DFT results

[rVV10] GeBi₂S₂Te₂ [R3m, no. 160], under 1 GPa pressure: mean atomic volume = 28 Å^3/atom
[GGA-PBEsol] MoRu2Pt2Al4 [P3m1]: mean atomic volume = 17 Å^3/atom
[PET-OMat-S (machine-learned potential)] Mo₇CrN₈ [Cm, no. 8], biaxially strained by -0.5% in the (001) plane: mean atomic volume = 10 Å^3/atom
[GGA-PBEsol] CdZnSe₂ [Pmc2₁, no. 26]: mean atomic volume = 25 Å^3/atom
[GGA-PBE] silicon clathrate VIII: mean atomic volume = 22 Å^3/atom [measured: Si (Fd-3m): volume = 20.02 Å³/atom (300 K, diffraction)]
[GGA-PBE] VMoB₄ [P-6m2, no. 187]: mean atomic volume = 9 Å^3/atom
[GGA-PBE] LiCuSi₂ [Cmcm, no. 63]: mean atomic volume = 15 Å^3/atom
[PBE+D3(BJ)] Pb₂SiGeN₄ [P3m1, no. 156]: mean atomic volume = 16 Å^3/atom
[PBE+D3(BJ)] W2Mo2Se7Te [P3m1], -3% biaxial strain in the (0001) plane: mean atomic volume = 19 Å^3/atom
[r²SCAN] anatase titanium dioxide [I4₁/amd, no. 141]: mean atomic volume = 11 Å^3/atom [measured: volume = 11.37 Å³/atom (298 K, diffraction)]
[GGA-PBEsol] K₂ZrWO₆ [P4/mmm, no. 123], under 3 GPa pressure: mean atomic volume = 13 Å^3/atom
[DFT-LDA] Co [Fm-3m]: mean atomic volume = 10 Å^3/atom [measured: volume = 11.17 Å³/atom (diffraction)]
[PET-OMat-S (machine-learned potential)] MnCoAlSi [F-43m]: mean atomic volume = 11 Å^3/atom
[GGA-PBE] Ba₂BiTaO₆ [P4/mmm, no. 123]: mean atomic volume = 16 Å^3/atom
[DFT-LDA] TlGaPAs [Pmm2, no. 25], ε_[001] = -1%, uniaxial: mean atomic volume = 24 Å^3/atom
[PET-OMAD-S (machine-learned potential)] Co₃NiSi₄ [R3, no. 146], biaxially strained by -2% in the (0001) plane: mean atomic volume = 10 Å^3/atom